Simulation summary

compound; space group; functional; calculated E_g (direct) [eV]; experiment
WOCl4 (tungsten oxytetrachloride); I4, no. 79; GLLB-SC; 3.316; -
MgTa2O6 (magnesium tantalate); C2/m, no. 12; DD-r2SCANH; 7.288; MgTa2O6 (P42/mnm): band gap 4.28 eV (absorption edge in optical transmission)
ZrHgSe2; R-3m; r2SCAN meta-GGA; 0.636; -
CsKNaP; P-3m1; DSH; 1.161; -